DFT results

We ran r2SCAN on Ti2Cu3 [P4/nmm] and found that its calculated band-gap energy is 0.0 eV.
When tetragonal Cs<sub>2</sub>AgAuCl<sub>6</sub> [I4cm, #108] is calculated with HSE06, the calculated band-gap energy is 2.2 eV.
We ran HSE06 on PtBr2 [I41/a] and found that its calculated band-gap energy is 2.4 eV.
When orthorhombic Li<sub>2</sub>SnTeO<sub>6</sub> [Pnn2, #34] is calculated with PBE, the calculated band-gap energy is 2.1 eV. When it is measured, the band gap is 4.0 eV.
We ran HSE06 with spin-orbit coupling on CsSrBi [Pnma] and found that its calculated band-gap energy is 1.2 eV.
We ran r2SCAN on orthorhombic ZrCu<sub>2</sub>Be<sub>2</sub>Si [Cmmm, #65] and found that its calculated band-gap energy is 0.0 eV.
We ran r2SCAN+rVV10 on LuOF [Pnma] and found that its calculated band-gap energy is 6.1 eV.
When trigonal KCr<sub>3</sub>O<sub>8</sub> [P-3m1, #164] is calculated with r2SCAN+U, the calculated band-gap energy is 1.9 eV.
When LiAuO2 [C2/m] is calculated with PBEsol, the calculated band-gap energy is 1.3 eV.
When triclinic (H<sub>3</sub>PO)(PI<sub>3</sub>) [P1, #1] is calculated with r2SCAN+D4, the calculated band-gap energy is 2.0 eV.
We ran HSEsol on orthorhombic Rb<sub>2</sub>AcBr<sub>5</sub> [Pnma, #62] and found that its calculated band-gap energy is 5.6 eV.
When cubic Ca<sub>2</sub>HgSn [Fm-3m, #225] is calculated with PBE, the calculated band-gap energy is 0.2 eV.
When CsCdSbTe2S [Cmc21] is calculated with HSE06, the calculated band-gap energy is 1.4 eV.
We ran HSE06 on orthorhombic SnO [Cmce, #64] and found that its calculated band-gap energy is 2.1 eV. Experiment gives SnO (P4/nmm) a band gap of 0.7 eV (indirect, approximate).
We ran HSE06 on rhombohedral Rb<sub>2</sub>NaAu<sub>3</sub>As<sub>2</sub> [R-3m, #166] and found that its calculated band-gap energy is 1.3 eV.
We ran an optimally tuned hybrid with spin-orbit coupling on caesium hydrogen sulfate [P21] and found that its calculated band-gap energy is 10.2 eV.
We ran HSE06 on tetragonal LiYb<sub>2</sub>F<sub>5</sub> [I4<sub>1</sub>/a, #88] and found that its calculated band-gap energy is 2.7 eV.
When tetragonal LuOs<sub>2</sub>Si<sub>2</sub> [I4/mmm, #139] is calculated with PBE, the calculated band-gap energy is 0.0 eV.
We ran HSEsol on monoclinic Ag<sub>2</sub>PdCl<sub>4</sub> [C2/m, #12] and found that its calculated band-gap energy is 1.9 eV.
We ran GW (G0W0 from r2SCAN) on cubic Na<sub>6</sub>O(SO<sub>4</sub>)<sub>2</sub> [Fm-3m, #225] (start: r²SCAN) and found that its calculated band-gap energy is 6.4 eV.
We ran HSEsol on tetragonal Cs<sub>2</sub>SbCl<sub>6</sub> [I4<sub>1</sub>/amd, #141] and found that its calculated band-gap energy is 0.9 eV.
When hexagonal CsScCl<sub>3</sub> [P6<sub>3</sub>/mmc, #194] is calculated with HSEsol, the calculated band-gap energy is 1.1 eV.
We ran HSE06 on Y2MgSe4 [Fd-3m] and found that its calculated band-gap energy is 2.2 eV.
We ran r2SCAN on orthorhombic Sc<sub>8</sub>Pt<sub>3</sub>B<sub>6</sub> [Cmmm, #65] and found that its calculated band-gap energy is 0.0 eV.
When tetragonal LiAgF<sub>4</sub> [I4/mcm, #140] is calculated with HSE06, the calculated band-gap energy is 3.1 eV.
We ran HSE06 on RbLi2Bi [Fm-3m] and found that its calculated band-gap energy is 1.0 eV.
When defect chalcopyrite CdAl2Se4 [I-4] is calculated with PBE, the calculated band-gap energy is 2.0 eV. In experiments on CdAl2Se4 (I-4), the band gap is 2.95 eV (single crystal, 295 K, transmittance and reflectance).
We ran HSE06 on cubic CsAu<sub>2</sub>Tl [Fm-3m, #225] and found that its calculated band-gap energy is 0.0 eV.
We ran HSE06 on monoclinic PdSi<sub>2</sub>Se<sub>5</sub> [Pm, #6] and found that its calculated band-gap energy is 1.4 eV.
When orthorhombic BeFeF<sub>5</sub> [Cmc2<sub>1</sub>, #36] is calculated with r2SCAN+U, the calculated band-gap energy is 4.3 eV.
When trigonal CsRb<sub>3</sub>HgAs<sub>2</sub> [P-3m1, #164] is calculated with HSE06, the calculated band-gap energy is 1.1 eV.
We ran HSE06 on hexagonal CsBaTa<sub>2</sub>S<sub>6</sub> [P-6, #174] and found that its calculated band-gap energy is 0.3 eV.